Computed values

| formula | space group | case | functional | remark | highest phonon wavenumber at q = 0 (without LO–TO splitting) [1/cm] | measured |
|---|---|---|---|---|---|---|
| WSeTe | - | sheet, +2.25% uniaxial strain along a shortest lattice vector | r2SCAN meta-GGA | without LO-TO splitting | 279 | - |
| InGaSSe | P-6m2 | -3% uniaxial strain along [1-100] | PET-OMat-S+D3(BJ) (machine-learned potential) | without LO-TO splitting | 323 | - |
| InAgSe | P4/mmm | - | SevenNet-l3i5 (machine-learned potential) | without LO-TO splitting | 145 | - |
| tantalum disulphide | - | freestanding sheet, +1% biaxial strain in its plane | PET-OMat-S (machine-learned potential) | without LO-TO splitting | 391 | - |
| In2GaSb3 | Imm2 | +3.6% uniaxial strain along [100], other dimensions held | DFT (PBEsol) | without LO-TO splitting | 197 | - |
| ReO3-type tungstia | - | - | PET-OMAD-S (machine-learned potential) | without LO-TO splitting | 582 | - |
| rhombohedral graphite (carbon) | - | +1.5% biaxial strain in the (0001) plane | rev-vdW-DF2 | without LO-TO splitting | 1466 | unstrained C (diamond, Fd-3m): highest zone-centre phonon = 1332 cm⁻¹ (single crystal, T2g, Raman) |
| Pb₂SbNbO₆ | Amm2 | - | DFT (PBEsol) | without LO-TO splitting | 769 | - |
| TiMo | Cmmm | +1.2% shear strain between [100] and [010] | AM05 | without LO-TO splitting | 241 | - |
| Sr₄As₂O | I4/mmm | +1.5% uniaxial strain along [110] | DFT (PBEsol) | without LO-TO splitting | 347 | - |
| indium monophosphide | - | - | PET-OMAD-S (machine-learned potential) | without LO-TO splitting | 295 | highest zone-centre phonon = 304 cm⁻¹ (at room temperature, by Raman scattering, on a single crystal) |
| Sr2HfTiO6 | I4/m | - | MACE-MPA-0 (machine-learned potential) | without LO-TO splitting | 795 | - |